{"formula": "SnHfS2Se2", "sg": "P2/m", "xc": "rev-vdW-DF2", "lowest optical phonon frequency at Γ (imaginary shown as negative) [cm-1]": 36.81}
{"formula": "WMoIrO9", "sg": "P4mm", "case": "at 12 GPa", "xc": "DFT (PBE)", "remark": "doubtful: the average over energy may be far from the value at the Fermi level itself, and can even change the other way", "density of states N(E) averaged over approximately EF ± 0.4 eV [states/eV per atom]": 0.258}
{"formula": "MnNi3O4", "sg": "P2/m", "case": "+2% biaxial strain parallel to (001)", "xc": "DFT (r2SCAN)", "calculated band gap Eg [eV]": 0.61}
{"formula": "CoCrO4 (cobalt(II) chromate)", "sg": "Pnma", "xc": "DFT (PBE)", "max. atomic spin moment ms [μ_B]": 0.567}
{"formula": "InVTe3", "sg": "P3m1", "case": "-2% biaxial strain parallel to (0001)", "xc": "PBE+D3(BJ)", "density of states N(E) averaged over approximately EF ± 0.2 eV [states/eV per atom]": 0.650, "DOS spin polarization near EF [%]": 92.85, "max. atomic spin moment ms [μ_B]": 1.940, "ΔE vs. the undeformed cell [meV/atom]": 6.103, "average in-plane stress (tensile positive) [GPa]": -1.591}
{"formula": "Mn4Al6WO16", "sg": "I-4", "xc": "PBE+U", "average volume per atom [A^3/atom]": 14.3}
{"formula": "CuAu-type NaBi", "xc": "SCAN", "E_f [eV per atom]": -0.37, "experiment": "formation enthalpy -15.6 kcal/mol (298 K)"}
{"formula": "ordered Hf0.5Zr0.5O2", "sg": "I41/a", "case": "+2.4% strain applied along the [001] axis", "xc": "DFT (PBEsol)", "unit-cell parameter a [Å]": 5.036, "cell parameter along the c axis [Å]": 10.55, "calculated density [g/cm³]": 8.282, "⟨dNN⟩ [Å]": 2.049, "shortest Zr–neighbor distance in the first coordination shell [Å]": 2.070, "largest Zr–ligand distance in the first coordination shell [Å]": 2.070}
{"formula": "CdSe (cadmium(II) selenide)", "sg": "P63/mmc", "xc": "PBE+D3(BJ)", "average volume per atom [A^3/atom]": 27.3, "experiment": "CdSe (P63mc): volume 28.05 Å³/atom (diffraction)"}
{"formula": "smithsonite (zinc(II) carbonate)", "case": "+0.8% biaxial strain parallel to (0001)", "xc": "DFT (PBEsol)", "direction-averaged hole mass mh (harmonic mean) [m_0]": 1.669, "ΔE vs. the undeformed cell [meV/atom]": 1.071, "average in-plane stress (tensile positive) [GPa]": 2.270}
{"formula": "B1 indium(III) nitride", "case": "+1.6% biaxial strain parallel to (001)", "xc": "DFT (PBEsol)", "ΔE vs. the undeformed cell [meV/atom]": 5.219, "average in-plane stress (tensile positive) [GPa]": 4.242}
{"formula": "MnVO2S2", "sg": "Pm", "case": "under 12 GPa", "xc": "PET-OMat-S (machine-learned potential)", "remark": "doubtful: it relaxed to a cell whose proportions differ from the given one's by over 8%", "average volume per atom [A^3/atom]": 13.2}
{"formula": "Sc4InGaN6", "sg": "C2/m", "xc": "PET-MAD-S 1.6 (machine-learned potential)", "E_f [eV per atom]": -1.47}
{"formula": "Zr2N2O", "sg": "P21/m", "case": "P-1 symmetry prior to optimization", "xc": "WC", "remark": "doubtful: it includes the strain energy of another functional's geometry", "ΔE relative to P21/m [meV/atom]": -0.03}
{"formula": "Pb2Cd2SnSe5", "sg": "R3m", "xc": "PET-OMAD-S (machine-learned potential)", "lowest optical phonon frequency at Γ (imaginary shown as negative) [cm-1]": 31.96}
{"formula": "CoPd3Si4", "sg": "Pm", "case": "-2.4% biaxial strain in the (001) plane", "xc": "DFT (PBE)", "density of states at the Fermi level [states/eV per atom]": 0.283}
{"formula": "ScLuO3", "sg": "P21/m", "xc": "DFT (r2SCAN)", "CBM effective mass [m_0]": 1.23}
{"formula": "ordered AlP0.25As0.75", "sg": "P-4m2", "xc": "AM05", "calculated smallest valence-to-conduction band gap at the same k-point [eV]": 1.406}
{"formula": "Al2SeS", "sg": "R3m", "xc": "PBE+D3(BJ)", "calculated density [g/cm³]": 2.993, "⟨dNN⟩ [Å]": 2.382, "unit-cell parameter a [Å]": 3.636, "cell parameter along the c axis [Å]": 23.98, "⟨dNN⟩ (Al site, 4-fold coordination) [Å]": 2.428}
{"formula": "Mn3Fe3GaSi", "sg": "R3m", "case": "+0.5% uniaxial strain along [0001]", "xc": "MACE-MPA-0 (machine-learned potential)", "ΔE vs. the undeformed cell [meV/atom]": 0.267, "uniaxial normal stress (compression negative) [GPa]": 1.451}
{"formula": "CrVBi2", "sg": "P-3m1", "case": "+1.6% biaxial strain parallel to (0001)", "xc": "SCAN", "net magnetic moment μ [μB/atom]": 1.30}
{"formula": "Li2ScNbRh4", "sg": "R-3m", "xc": "DFT (PBE)", "average volume per atom [A^3/atom]": 14.7}
{"formula": "SnS2 (tin(IV) sulfide)", "sg": "Fd-3m", "xc": "DFT (PBE)", "unit-cell parameter a [Å]": 10.54, "calculated density [g/cm³]": 4.145, "⟨dNN⟩ [Å]": 2.602, "experiment": "SnS2 (hexagonal, P-3m1): density 4.5 g/cm³"}
{"formula": "wurtzite zinc telluride", "xc": "DFT (PBEsol)", "shear modulus (VRH average) [GPa]": 23.71, "VRH-averaged elastic modulus E [GPa]": 61.49, "stiffness matrix element C11 [GPa]": 84.59, "stiffness matrix element C12 [GPa]": 37.64, "stiffness matrix element C13 [GPa]": 27.33, "experiment": "ZnTe (F-43m): shear modulus 23.4 GPa, Young's modulus 61 GPa (literature aggregate value)"}
{"formula": "ScYTa2O8", "sg": "C2", "xc": "DFT (PBE)", "remark": "doubtful", "CBM effective mass [m_0]": 1.41}
{"formula": "NiAs-type nickel bismuthide", "xc": "optB88-vdW", "calculated band gap Eg [eV]": 0.00, "experiment": "band gap 0 eV (B8_1, a metal, no gap)"}
{"formula": "Hf3S4Se2", "sg": "P-3m1", "case": "P-3m1 order with 17% unlike pairs", "xc": "PET-MAD-S 1.6+D3(BJ) (machine-learned potential)", "average volume per atom [A^3/atom]": 23.2}
{"formula": "Li3Al2Bi2", "sg": "C2/m", "case": "constrained to the Li3In2Bi2 lattice", "xc": "DFT (PBEsol)", "density of states N(E) averaged over approximately EF ± 0.2 eV [states/eV per atom]": 0.297}
{"formula": "InGaAlP3", "sg": "Imm2", "xc": "PET-OMAD-S (machine-learned potential)", "lowest optical phonon frequency at Γ (imaginary shown as negative) [cm-1]": 67.89}
{"formula": "AlInPAs", "sg": "R3m", "case": "+1.6% biaxial strain in the (11-20) plane", "xc": "HSEsol", "calculated smallest valence-to-conduction band gap at the same k-point [eV]": 1.464}
{"formula": "tetragonal BaTiO3", "sg": "P4mm", "case": "+1% uniaxial strain along [100], other dimensions held", "xc": "optB86b-vdW", "CBM effective mass [m_0]": 0.64, "experiment": "BaTiO3 (P4mm): electron mass 6.5 m_e (n-type)"}
{"formula": "zincblende hafnium monocarbide", "case": "+3% strain applied along the [001] axis", "xc": "DFT (PBE)", "remark": "doubtful: the gap is so narrow that the bands may be inverted", "direction-averaged hole mass mh (harmonic mean) [m_0]": 0.806}